Calculated properties

## ordered Hg0.5Zn0.5S in P3m1, No. 156, Ag replacing Hg (Ag_{Hg}) (site 1 of 2), 1 out of 8
DFT-PBEsol results
remark: doubtful: the moment doesn't fit the electron count, so bands are partly filled on this k-mesh
net spin magnetisation per cell: 0.559 μ_B
largest single-site spin moment (m_max): 0.077 μ_B

## ilmenite-type lithium niobate in R-3, No. 148, Pb replacing Li (Pb_{Li}), 1 out of 8
DFT-PBEsol results
cell parameter a: 5.258 angstrom
c-axis lattice parameter: 14.62 angstrom
average bond length at the dopant site (6 nearest neighbors): 2.418 angstrom
ΔV/V (per-atom volumes): 5.804 %

## Ni3Sn4(001) surface in C2/m, No. 12, thickness t = 10.2 Å
DFT-r2SCAN results
mean density of states in a window of roughly ±0.2 eV centred on EF: 0.576 states/eV per atom

## SnSSe in P3m1, No. 156, neutral Se on the S site (Se_{S}) (site 4 of 4), 36 atoms per supercell
PBE+D3(BJ) results
average outward displacement of the defect's nearest neighbors: 0.035 angstrom
largest host-atom relaxation distance: 0.036 angstrom

## Ti2Ru3Al3 in P-4m2, No. 115, Pt replacing Ru (Pt_{Ru}) (next to 4 Al, 4 Ru and 4 Ti), 1 out of 12
DFT-PBE results
mean density of states in a window of roughly ±0.4 eV centred on EF: 0.639 states/eV per atom

## 3C-silicon carbide
DFT-PBEsol results
shear modulus (VRH average): 189.2 GPa
Hill-averaged Young's modulus: 440.5 GPa
elastic stiffness coefficient c11: 389.5 GPa
elastic stiffness coefficient c12: 132.7 GPa
elastic stiffness coefficient c44: 245.4 GPa
Poisson's ratio (Hill): 0.164
measured: shear modulus 192 GPa (zinc blende (3C, beta), quoted earlier experiment), Young's modulus 480 GPa (β, single crystal, whisker), C11 395 GPa (3C, single crystal), C12 142 GPa (zinc blende (3C, beta), quoted earlier experiment), C44 236 GPa, Poisson's ratio 0.19 (β)

## Ru in Fm-3m, Co substituting for Ru, 1 in 27
SevenNet-l3i5 (machine-learned potential) results
substitutional energy: 0.17 eV

## zircon-type scandium arsenate(110) surface in I41/amd, No. 141, thickness t = 4.8 Å
DFT (LDA) results
CBM depth below vacuum: 5.04 eV

## alpha-ferric oxide(0001) surface in R-3c, No. 167, thickness t = 8.8 Å
CHGNet 0.3.0 (machine-learned potential) results
surface energy: 0.76 J/m²
measured: Fe2O3 (R-3c): mean surface energy 1.35 J/m² (300 K)

## β-SnF2 in P212121, (001) surface, 12.3 Å film
DFT-PBEsol results
average distance from each atom to its closest neighbor: 2.075 angstrom
z_max − z_min of the slab's atomic positions: 11.94 angstrom
shortest interatomic contact: 2.070 angstrom

## L11 CoPt(11-20) surface, thickness t = 9.3 Å
DFT-PBEsol results
computed energy band gap: 0.00 eV
measured: bulk CoPt (P4/mmm): band gap 0 eV (metallic, no gap)

## VCoCuAl(110) surface in P4mm, No. 99, thickness t = 7.8 Å
DFT-PBE results
surface energy: 1.78 J/m²

## CuAl(110) surface in P4/mmm, No. 123, thickness t = 4.1 Å
DFT-PBE results
work function Φ: 4.32 eV

## MnFeP2S6 in C2, No. 5, atomically thin sheet, layer count 1
DFT (LDA) results
mean density of states in a window of roughly ±0.2 eV centred on EF: 0.884 states/eV per atom
spin polarization P close to the Fermi level: -12.90 %
largest single-site spin moment (m_max): 3.821 μ_B

## AlNbO4 in Pbcn, (010) surface, 11.3 Å film
DFT-r2SCAN results
VBM depth below vacuum: 7.10 eV

## Hf3ZrMo2N6 in R3, No. 146, Pb replacing Zr (Pb_{Zr}), 1 out of 4
DFT (LDA) results
remark: doubtful: it includes the strain energy of another functional's geometry
substitutional energy: 6.18 eV

## tantalum nitride (TaN) in P-6m2, No. 187, (11-20)-oriented surface, thickness t = 5.8 Å
DFT (LDA) results
computed energy band gap: 0.00 eV
measured: bulk TaN (ε, hexagonal B35): band gap 0 eV (a metal, no gap)

## Be12Ta in C2/m
DFT-PBEsol results
cell parameter a: 8.428 angstrom
b lattice parameter: 7.308 angstrom
c-axis lattice parameter: 4.199 angstrom

## Ti3O in P-31c, Cl substituting for O (site 1 of 2), 1 in 12
DFT-PBE results
substitutional energy: 5.14 eV

## GeSb2Se4, Sn replacing Sb (Sn_{Sb}) (site 2 of 2) in a sheet, 1 out of 8
vdW-DF-cx results
remark: doubtful
work function Φ: 5.61 eV

## Al3BP4 in Cm, neutral B vacancy, 32-atom cell
PBE+D3(BJ) results
remark: doubtful: the moment doesn't fit the electron count, so bands are partly filled on this k-mesh
net spin magnetisation per cell: 0.836 μ_B
largest single-site spin moment (m_max): 0.277 μ_B

## 3R-MoSSe, atomically thin sheet, 3L
DFT-HSE06 results
computed energy band gap: 0.87 eV
measured: MoSSe (P3m1): optical gap 1.68 eV (film, 1 layer, photoluminescence)

## TiTaAl4(010) surface in Amm2, No. 38, thickness t = 3.9 Å
DFT-PBEsol results
work function Φ: 4.23 eV

## Zr4CN3 in Pm-3m, No. 221
DFT-r2SCAN results
cell volume per atom: 12.3 A^3/atom